Calculated properties

Compound & Symmetry & System & Method & N(E) within ~0.2 eV of E$_F$ [states/eV per atom] & Drude ħω_p (rms average over x, y and z) [eV] & ω$_p$ (basal plane) [eV] & Drude ħω_p (c-axis component) [eV] & Direction-averaged ρλ [10⁻¹⁶ Ω m²] & Basal-plane ρλ [10⁻¹⁶ Ω m²] & experiment \\
\hline
MgCNi$_3$ & Pm-3m, #221 & -3.6% equibiaxial strain in (001) & GGA-PBEsol & 0.800 & 3.518 & 3.526 & 3.503 & 10.60 & 10.73 & unstrained MgCNi3 (Pm-3m): plasma energy = 2.11 eV (polycrystal, 300 K, Drude-Lorentz fit to infrared conductivity) \\